First-principles data

CaTi2O4-type MgCr2O4 by revPBE+D3 -> single-crystal elastic constant C33 369 GPa, single-crystal elastic constant C44 120 GPa, single-crystal elastic constant C66 125 GPa
Ni2NbAl [Fm-3m] by vdW-DF3-opt2 -> net magnetic moment μ 0.00 μB per atom
olivine-type Cd2GeO4 by revPBE+D3 -> average volume per atom 14.0 Å³ per atom; vs measured: volume = 13.54 Å³/atom (diffraction)
D022 TiAl3 by optB86b-vdW -> ΔHf -0.40 eV/atom; vs measured: formation enthalpy = -142.26 kJ/mol (298 K)
alpha-NiS by r²SCAN -> length of lattice vector a 3.466 Å, cell parameter along the c axis 5.395 Å; vs measured: a = 3.439, c = 5.348 Å (NiAs type)
LiGaS2 [Pna21] by B3LYP -> calculated VBM–CBM gap 4.30 eV; vs measured: band gap = 3.93 eV (300 K, optical absorption)
pyrite-type SiAs2 [Pa-3] by PBE+D3 -> length of lattice vector a 6.012 Å; vs measured: a = 6.023 Å (diffraction)
hexagonal CrH [P63/mmc] by LDA -> length of lattice vector a 2.624 Å, cell parameter along the c axis 4.264 Å; vs measured: a = 2.719, c = 4.433 Å (powder, 8 K, neutron diffraction)
zinc-blende GaN [F-43m] by PET-OMat, harmonic, on a structure that the potential relaxed and DFT didn't -> frequency of the q = 0 transverse optical mode 513 cm^-1; vs measured: zone-centre TO phonon = 555 cm⁻¹ (zincblende, 298 K, Raman)
B1 ZrC by PBEsol -> bulk modulus 237 GPa; vs measured: bulk modulus = 206 GPa (298 K)
GaV4S8 [F-43m] by optB86b-vdW -> ΔHf -1.02 eV/atom
EuIr2Si2 [I4/mmm] by LAK -> length of lattice vector a 4.127 Å, cell parameter along the c axis 10.169 Å; vs measured: a = 4.066, c = 10.022 Å (10 K, synchrotron powder diffraction)